First-principles data

Task: estimate the DFT-PBE result for SnGe9Si6 (P3m1) (+0.5% uniaxial strain along [0001]).
Answer: average lateral strain -0.098 %

Task: estimate the DFT-r2SCAN result for W3Ge2Si4 (Cm) (+2.25% biaxial strain in the (100) plane).
Answer: cell volume per atom 14.5 Å³ per atom

In experiments on MgZn2 (P63/mmc), the formation enthalpy is -32.7 kJ/mol, or -0.113 eV/atom (298 K, tin solution calorimetry).
Q: What does DFT-PBEsol give for cubic Laves phase MgZn2 (started as Fd-3m)?
A: The ΔE_f is -0.14 eV per atom.

Task: estimate the r2SCAN+D3(BJ) result for BeBrCl (Ima2) (-1% uniaxial strain along [001]).
Answer: electron effective mass 0.56 m_0